Calculated properties

WC gives MoFeCoSi (space group F-43m) a mean density of states in a window of roughly ±0.2 eV centred on E_F of 0.764 states/eV per atom, a ⟨v_F⟩ of 2.710 10⁵ m/s, a spin polarization P close to the Fermi level of 37.02 % and a highest spin moment of any atom of 1.185 μB.
r2SCAN predicts that Cu3PS4 (space group Pmn21) (+1.6% biaxial strain in the (001) plane) has a theoretical bandgap energy of 1.3 eV.
HSE06 gives NiB (space group Cmcm) (+2.25% shear strain between [100] and [010]) a mean density of states in a window of roughly ±0.2 eV centred on E_F of 0.191 states/eV per atom, a ⟨v_F⟩ of 6.683 10⁵ m/s, an E(ε) − E(0) of 1.828 meV atom⁻¹ and a τ of 3.282 GPa.
r2SCAN predicts that LaCoH6 (space group R-3m) (-0.5% biaxial strain in the (0001) plane) has an a-axis length of 4.513 Å, a c-axis lattice parameter of 11.40 Å, a mass density of 5.053 g/cm³, a mean distance to the closest neighbouring atom of 1.638 Å, a minimum first-shell distance around H of 1.515 Å and a largest H–ligand distance in the first coordination shell of 1.515 Å.
vdW-DF3-opt1 gives WRu2Zn (space group Fm-3m) a volume per atom of 14 A^3/atom.
PBEsol gives nickel monoaluminide (space group P213) a mean density of states in a window of roughly ±0.2 eV centred on E_F of 0.355 states/eV per atom, an arithmetic mean of the Voigt and Reuss shear moduli of 85.89 GPa, a Young's modulus (Voigt–Reuss–Hill average) of 219.8 GPa, a single-crystal elastic constant C11 of 300.8 GPa, a single-crystal elastic constant C12 of 99.13 GPa and a single-crystal elastic constant C44 of 77.16 GPa. In experiments on NiAl (B2, Pm-3m), the shear modulus is 71.5 GPa (298 K). In experiments on NiAl (Pm-3m), the Young's modulus is 188 GPa.
sX-LDA gives ordered Zn2Se0.5S0.5Po (space group I-4) a theoretical bandgap energy of 1.1 eV.
OFR2 gives LaZn2Ga3 (space group P6/mmm) a theoretical bandgap energy of 0.0 eV.
PBEsol gives CaHgCl2 (space group R-3m) (+2.25% shear strain between [0001] and [11-20]) a lowest Γ-point phonon frequency excluding acoustic modes (imaginary reported as negative) of 12.16 cm^-1, a direction-averaged optical dielectric constant of 3.321 and a n_avg (long-wavelength limit, mean over directions) of 1.822.
PET-OMat-S (machine-learned potential) gives ordered Mg1.5Zn0.5Cu (space group Cmmm) a lowest Γ-point phonon frequency excluding acoustic modes (imaginary reported as negative) of 20.96 cm^-1.
r2SCAN gives Zn4Cd2Te5Se (space group Cm) a volume per atom of 30 A^3/atom.
RPA@r2SCAN gives Pt2B (space group Fm-3m) a total energy with respect to the Pnnm structure of 70.33 meV atom⁻¹.
PBEsol gives LiBa4AuC2O10 (space group I-42m) a Debye temperature derived from elastic moduli of 320.7 K.
LDA gives Au4Al3 (space group I4/mmm) (+5.4% shear strain between [110] and [001]) a theoretical bandgap energy of 0.0 eV.
r2SCAN gives Cd3STe2 (space group Imm2) (-1% biaxial strain in the (001) plane) a lowest Γ-point phonon frequency excluding acoustic modes (imaginary reported as negative) of 35.13 cm^-1.
r2SCAN gives Nb2W3C2N3 (space group P3m1) an ab-plane electron-phonon resistivity at 300 K of 26.94 μΩ cm, a phonon-limited electrical resistivity ρ_c at 300 K of 47.81 μΩ cm, an electron-phonon coupling constant λ of 0.350 and an average distance an electron travels between collisions at 300 K of 9.631 nm.